We ran MACE-MPA-0 (machine-learned potential) on Ba3MgTa2Se9 (P-3m1) and found that its volume is 27.5 Å³ per atom. We ran r2SCAN on monoclinic Mo₄CoNi₃Si₄ (molybdenum cobalt nickel silicide) (Pm) and found that its volume is 12.5 Å³ per atom. When SrP6 (Fddd) (at 2 GPa) is calculated with MACE-MPA-0 (machine-learned potential) (remark: doubtful: it relaxed to a cell whose proportions differ from the given one's by over 8%), the volume is 20.8 Å³ per atom. We ran PBEsol on Al6N5As (R3) (+0.5% biaxial strain in the (0001) plane) and found that its volume is 12.1 Å³ per atom. When tetragonal SrMg₂Ir₄Si₄ (strontium magnesium iridium silicide) (I4̄2m) (-1% uniaxial strain along [100]) is calculated with r2SCAN, the volume is 17.8 Å³ per atom. When Al2W2O7 (C2/m) (at 10 GPa) is calculated with r2SCAN, the volume is 10.3 Å³ per atom. When tetragonal TaP (tantalum phosphide) (I4₁md) is calculated with LDA, the volume is 15.2 Å³ per atom. We ran PBEsol on AgPtCuAl5 (P4mm) (-1.5% uniaxial strain along [001]) and found that its volume is 14.9 Å³ per atom. When Mg2Cd2ZnS5 (P1) is calculated with HSE06, the volume is 23.1 Å³ per atom. We ran MACE-MPA-0 (machine-learned potential) on tetragonal VTa₂Si₂ (vanadium tantalum silicide) (P4/mbm) and found that its volume is 14.6 Å³ per atom. We ran SevenNet-l3i5 (machine-learned potential) on Pt2Mo-type Ni₂V and found that its volume is 11.4 Å³ per atom. In the lab, it shows a volume of 11.57 Å³/atom (diffraction). When trigonal Eu₂CuH₆ (europium copper hydride) (P3̄m1) is calculated with r2SCAN, the volume is 10.1 Å³ per atom. When orthorhombic AsB₄P₃ (Amm2) is calculated with r2SCAN, the volume is 12.1 Å³ per atom. When Hf8Pt (I4/mmm) is calculated with PBEsol, the volume is 20.3 Å³ per atom. When cubic Mo-Hg compound Mo₃Hg (Pm3̄n) is calculated with r2SCAN+rVV10, the volume is 16.4 Å³ per atom. When Mn2SnPb3 (Fmm2) is calculated with PBEsol, the volume is 21.6 Å³ per atom. We ran r2SCAN on cubic K2TeBr6 (Fm-3m) (-3% uniaxial strain along [001]) and found that its volume is 34.4 Å³ per atom. Measurements on unstrained K2TeBr6 (Fm-3m) find a volume of 34.47 Å³/atom (diffraction). We ran MACE-MPA-0 (machine-learned potential) on V4Mn (R-3m) and found that its volume is 12.8 Å³ per atom. When RhCo2Ir9 (P4/mmm) is calculated with PBEsol, the volume is 13.4 Å³ per atom. When tetragonal Au₂B₂CU (I4/mmm) is calculated with PBEsol, the volume is 13.3 Å³ per atom. When orthorhombic GeSi₇Sn₆ (Imm2) (at 8 GPa) is calculated with MACE-MPA-0 (machine-learned potential), the volume is 24.1 Å³ per atom. When proustite Ag₃AsS₃ is calculated with PBEsol, the volume is 20.5 Å³ per atom. Experiment gives it a volume of 20.98 Å³/atom (diffraction). We ran PBEsol on monoclinic Ag₂Au₄HgInMg₄ (P2/m) and found that its volume is 17.9 Å³ per atom. When fluorite-type PtSn₂ (Fm3̄m) (-0.75% biaxial strain in the (111) plane) is calculated with PBEsol, the volume is 22.3 Å³ per atom. Experiment gives unstrained PtSn2 (Fm-3m) a volume of 22.19 Å³/atom (diffraction). When rhombohedral ordered Mg₀.₅Zn₀.₅S₀.₅Se₀.₅ (R3m) (-1% biaxial strain in the (10-10) plane) is calculated with CHGNet 0.3.0+D3(BJ) (machine-learned potential), the volume is 22.5 Å³ per atom. We ran r2SCAN+rVV10 on rhombohedral Pt₂Se₃ (platinum selenide) (R3̄m) and found that its volume is 20.3 Å³ per atom. We ran SevenNet-l3i5 (machine-learned potential) on hexagonal Pu-In compound PuIn₂ (P6/mmm) (remark: not the ground state) and found that its volume is 23.8 Å³ per atom. We ran PBEsol on orthorhombic NNiOSc (Pmmm) and found that its volume is 10.0 Å³ per atom. When tetragonal WO₃ (tungsten oxide) (P4̄2₁m) is calculated with r2SCAN, the volume is 14.0 Å³ per atom. In the lab, WO3 (P21/c) shows a volume of 13.22 Å³/atom (diffraction). When UOsGa5 (P4/mmm) is calculated with r2SCAN, the volume is 18.2 Å³ per atom. We ran r2SCAN on tetragonal ordered PbS₀.₂₅Se₀.₂₅Te₀.₅ (I4/mmm) and found that its volume is 31.7 Å³ per atom. We ran PBEsol on orthorhombic W-Ru-Ni compound W₂Ru₅Ni (Amm2) (-2% biaxial strain in the (001) plane) and found that its volume is 13.2 Å³ per atom.